Formula	Symmetry	System	experiment	Theory	Remark	Calculated band gap E<sub>g</sub> [eV]
SnMoO5	Pmc21	-	-	PBEsol	-	1.24
AlAsIn<sub>2</sub>Sb<sub>2</sub>(100) slab	Imm2	8.8 Å slab	-	HSE06	-	1.39
Al<sub>4</sub>As<sub>2</sub>InP<sub>3</sub>(010) slab	Cm	8.0 Å slab	-	HSE06	-	2.05
HfO<sub>4</sub>Ti	I4<sub>1</sub>/a	-	HfO4Ti (orthorhombic, Pbcn): optical gap = 3.42 eV (nanostructure, nanocrystalline sputtered film, allowed indirect transition, optical transmission)	HSE06	-	4.92
C<sub>2</sub>GeSi<sub>2</sub>Sn	Cm	-	-	r2SCAN	-	0.00
PdPtS<sub>2</sub>(100) slab	P2/m	9.2 Å slab	-	PBEsol	doubtful: the gap is so narrow that the bands may be crossed or inverted	0.13
FeSi-type GeRu	-	-	band gap = 0.15 eV (B20 cubic, ceramic, electrical resistivity)	PBEsol	doubtful: the gap is so narrow that the bands may be crossed or inverted	0.13
Sc2TiN3	Immm	-	-	BLYP	-	0.00
As<sub>3</sub>Ga<sub>2</sub>In<sub>3</sub>Sb<sub>2</sub>(11-20) slab	R3m	6.5 Å slab	-	PBEsol	-	0.20
Cl<sub>3</sub>Y	P6<sub>3</sub>/m	-	-	PBE0	-	6.15
β-Hg	I4/mmm	-	band gap = 0 eV (β, a metal, no gap)	PBE	-	0.00
GeSSe	P3m1	freestanding sheet, layer count 3	-	HSE06	doubtful: the step to a band edge, which was taken from another method's bands, may not hold here	0.46
Pb<sub>4</sub>Se<sub>5</sub>Sn(100) slab	I4/mmm	6.4 Å slab	-	HSE06	-	0.00
Mo<sub>2</sub>S<sub>4</sub>Se<sub>2</sub>W	Cm	-	-	GLLB-SC	-	1.24
Sb4Se3Te3	Cm	sheet, 2 layers	bulk Sb2Se1.5Te1.5 (alloy): optical gap = 0.09 eV (optical properties)	HSE06@PBE	-	0.61
O<sub>6</sub>Pb<sub>2</sub>TiZr(010) slab	Amm2	12.0 Å slab	-	PBEsol	-	2.36
orthorhombic GeN<sub>2</sub>Zn(010) slab	Pna2<sub>1</sub>	6.5 Å slab	bulk GeN2Zn (Pna21): band gap = 3.2 eV (powder, diffuse reflectance at room temperature)	HSE06@PBE	-	2.75
As<sub>2</sub>MgSn	-	(11-20) slab, thickness: approx. 9 Å, indexing: ordered cell, substitution: P for outermost As	-	HSE06	-	1.16
cubic spinel Ga<sub>2</sub>O<sub>4</sub>Zn	-	-	-	TPSS	-	2.63
Hf<sub>2</sub>S<sub>3</sub>Se<sub>5</sub>Sn<sub>2</sub>	Cm	-	-	rev-vdW-DF2	-	0.67
Cl<sub>2</sub>Fe	R-3m	freestanding sheet, layer count 3	-	rev-vdW-DF2	-	0.00
Ga2SeS	P3m1	sheet, 3 layers	-	r²SCAN+D3(BJ)	-	1.87
BaCaSn2O6	P4/mmm, no. 123	-	-	PBEsol	-	1.29
C<sub>3</sub>Ge<sub>2</sub>Sn(010) slab	Imm2	10.0-Å-thick slab passivated with hydrogen	-	PBE	-	1.95